First-principles data

crystal, space group, system, experimental value, theory, remark, result
ZnCd₂Mg₃Se₆, P4̄m2, -, -, PET-OMat-S (machine-learned potential), -, shear modulus (VRH average) 17.26 GPa; Young's modulus E in the Hill approximation 46.06 GPa; second-order elastic constant C11 74.48 GPa; second-order elastic constant C12 25.29 GPa; second-order elastic constant C13 39.21 GPa; second-order elastic constant C33 60.15 GPa
HgSn₃SeTe₃, Amm2, -, -, PET-MAD-S 1.6 (machine-learned potential), -, shear modulus (VRH average) 13.46 GPa; Young's modulus E in the Hill approximation 34.25 GPa; νH 0.272; vL (polycrystal) 2.551 km/s; aggregate shear-wave velocity VS 1.428 km/s; θD from the mean sound velocity 149.0 K
Hg₃MgSeTe₃, Amm2, -, -, DFT-r2SCAN, -, shear modulus (VRH average) 13.08 GPa; Young's modulus E in the Hill approximation 35.47 GPa; highest phonon frequency at q = 0 for the cell used in the calculation 259.9 1/cm; νH 0.356; vL (polycrystal) 2.948 km/s; aggregate shear-wave velocity VS 1.393 km/s
Al₃In₃PAs₅, P3m1, -, -, MACE-MPA-0 (machine-learned potential), -, shear modulus (VRH average) 27.85 GPa; Young's modulus E in the Hill approximation 73.03 GPa; second-order elastic constant C11 104.4 GPa; second-order elastic constant C12 53.11 GPa; second-order elastic constant C13 34.56 GPa; second-order elastic constant C33 127.4 GPa
CdSnGeZnO₄, Pm, -, -, MACE-MPA-0 (machine-learned potential), -, shear modulus (VRH average) 16.78 GPa; Young's modulus E in the Hill approximation 43.13 GPa; highest phonon frequency at q = 0 for the cell used in the calculation 535.8 1/cm; νH 0.285; vL (polycrystal) 3.173 km/s; aggregate shear-wave velocity VS 1.740 km/s
Sn₂Cu₂ZrY, P6̄m2, -, -, PET-MAD-S 1.6 (machine-learned potential), -, shear modulus (VRH average) 43.21 GPa; Young's modulus E in the Hill approximation 111.0 GPa; second-order elastic constant C11 172.0 GPa; second-order elastic constant C12 66.16 GPa; second-order elastic constant C13 70.92 GPa; second-order elastic constant C33 80.37 GPa
GaFeMn, I4mm, -, -, PET-OMat-S (machine-learned potential), -, shear modulus (VRH average) 48.22 GPa; Young's modulus E in the Hill approximation 126.1 GPa; second-order elastic constant C11 126.2 GPa; second-order elastic constant C12 93.63 GPa; second-order elastic constant C13 95.10 GPa; second-order elastic constant C33 172.7 GPa
Sn₂Sb₂STe₄, P3̄m1, -, -, rVV10, -, shear modulus (VRH average) 22.67 GPa; Young's modulus E in the Hill approximation 56.79 GPa; second-order elastic constant C11 74.28 GPa; second-order elastic constant C12 21.59 GPa; second-order elastic constant C13 26.72 GPa; second-order elastic constant C33 49.63 GPa
ScLa₄, I4/m, -, -, PET-MAD-S 1.6 (machine-learned potential), doubtful: it relaxed to a cell whose proportions differ from the given one's by over 8%, shear modulus (VRH average) 10.42 GPa; Young's modulus E in the Hill approximation 28.40 GPa; second-order elastic constant C11 45.16 GPa; second-order elastic constant C12 31.87 GPa; second-order elastic constant C13 28.28 GPa; second-order elastic constant C33 42.90 GPa
ZnPbS₂, Pmn2₁, -, -, DFT (LDA), -, shear modulus (VRH average) 13.76 GPa; Young's modulus E in the Hill approximation 35.52 GPa; νH 0.290
SnGe5S2Te4, Cm, -, -, PET-MAD-S 1.6 (machine-learned potential), -, shear modulus (VRH average) 19.76 GPa; Young's modulus E in the Hill approximation 48.30 GPa; νH 0.222; vL (polycrystal) 3.185 km/s; aggregate shear-wave velocity VS 1.904 km/s; θD from the mean sound velocity 209.6 K
ZnHg₂MgTe₄, R3m, -, -, PET-OMAD-S (machine-learned potential), -, shear modulus (VRH average) 12.13 GPa; Young's modulus E in the Hill approximation 33.11 GPa; second-order elastic constant C11 60.92 GPa; second-order elastic constant C12 33.48 GPa; second-order elastic constant C13 27.41 GPa; second-order elastic constant C33 68.05 GPa
BaSiS₃, C2/m, -, -, SevenNet-0+D3(BJ) (machine-learned potential), -, shear modulus (VRH average) 11.16 GPa; Young's modulus E in the Hill approximation 29.78 GPa; νH 0.334; vL (polycrystal) 3.581 km/s; aggregate shear-wave velocity VS 1.788 km/s; θD from the mean sound velocity 204.6 K
Ni₂Mo, Fd3̄m, -, -, HSEsol, "doubtful: a missing or small moment may come from starting with too little spin, or none", shear modulus (VRH average) 157.4 GPa; Young's modulus E in the Hill approximation 399.4 GPa; second-order elastic constant C11 473.9 GPa; second-order elastic constant C12 194.5 GPa; second-order elastic constant C44 170.4 GPa
MnSb₂, I4/mcm, -, -, PET-OMat-S (machine-learned potential), -, shear modulus (VRH average) 28.48 GPa; Young's modulus E in the Hill approximation 62.27 GPa; second-order elastic constant C11 73.22 GPa; second-order elastic constant C12 -1.25 GPa; second-order elastic constant C13 2.89 GPa; second-order elastic constant C33 74.14 GPa
Al3PBi2, P3m1, -, -, SevenNet-l3i5 (machine-learned potential), -, shear modulus (VRH average) 15.10 GPa; Young's modulus E in the Hill approximation 40.91 GPa; second-order elastic constant C11 60.26 GPa; second-order elastic constant C12 34.83 GPa; second-order elastic constant C13 37.62 GPa; second-order elastic constant C33 89.78 GPa
Al₂InP₂Sb, Cm, -, -, DFT-PBEsol, -, shear modulus (VRH average) 33.29 GPa; Young's modulus E in the Hill approximation 85.39 GPa; highest phonon frequency at q = 0 for the cell used in the calculation 412.6 1/cm; νH 0.283; empirical-model Hv 5.026 GPa; vL (polycrystal) 5.267 km/s
half-Heusler NiScSb, F4̄3m, -, -, DFT-PBEsol, -, shear modulus (VRH average) 72.78 GPa; Young's modulus E in the Hill approximation 180.3 GPa; second-order elastic constant C11 217.6 GPa; second-order elastic constant C12 63.74 GPa; second-order elastic constant C44 70.13 GPa; highest phonon frequency at q = 0 for the cell used in the calculation 260.6 1/cm
AlBiSb₂S₆, R3m, -, -, SevenNet-l3i5+D3(BJ) (machine-learned potential), -, shear modulus (VRH average) 9.13 GPa; Young's modulus E in the Hill approximation 25.53 GPa; second-order elastic constant C11 65.11 GPa; second-order elastic constant C12 58.77 GPa; second-order elastic constant C13 25.12 GPa; second-order elastic constant C33 48.20 GPa
ZnMg₂N₂, C2/m, -, -, DFT-PBEsol, -, shear modulus (VRH average) 41.98 GPa; Young's modulus E in the Hill approximation 109.4 GPa; νH 0.303; vL (polycrystal) 6.448 km/s; aggregate shear-wave velocity VS 3.427 km/s
alpha-SnS, Pnma, pressure: 3 GPa, "SnS (Pnma): shear modulus 23.1 GPa (at room temperature, from the speeds of sound, on a sintered polycrystal); SnS (Pnma) at ambient pressure: Young's modulus 39.6 GPa (ultrasonic pulse echo), Poisson's ratio 0.251 (polycrystal, 97% dense, ultrasonic longitudinal and transverse speeds), longitudinal speed of sound 3715 m/s (ultrasonic pulse echo), transverse speed of sound 1701 m/s (ultrasonic pulse echo)", DFT-PBEsol, -, shear modulus (VRH average) 32.11 GPa; Young's modulus E in the Hill approximation 81.17 GPa; νH 0.264; vL (polycrystal) 4.197 km/s; aggregate shear-wave velocity VS 2.377 km/s
AlInMn₂, P4/mmm, -, -, PET-OMat-S (machine-learned potential), -, shear modulus (VRH average) 65.20 GPa; Young's modulus E in the Hill approximation 158.6 GPa; second-order elastic constant C11 216.5 GPa; second-order elastic constant C12 37.38 GPa; second-order elastic constant C13 56.47 GPa; second-order elastic constant C33 124.3 GPa
AuCaAs, P6̄m2, -, -, PET-OMAD-S (machine-learned potential), -, shear modulus (VRH average) 28.43 GPa; Young's modulus E in the Hill approximation 74.57 GPa; ΔE relative to P63mc 43.44 meV atom⁻¹; νH 0.312; vL (polycrystal) 3.650 km/s; aggregate shear-wave velocity VS 1.909 km/s
RbKLaYO4, P2/m, -, -, CAM-B3LYP, -, shear modulus (VRH average) 44.69 GPa; Young's modulus E in the Hill approximation 112.8 GPa; highest phonon frequency at q = 0 for the cell used in the calculation 497.1 1/cm; mixing energy relative to K₂LaYO₄ and Rb₂LaYO₄ in the P2/m structure 0.464 meV atom⁻¹; νH 0.263; vL (polycrystal) 5.371 km/s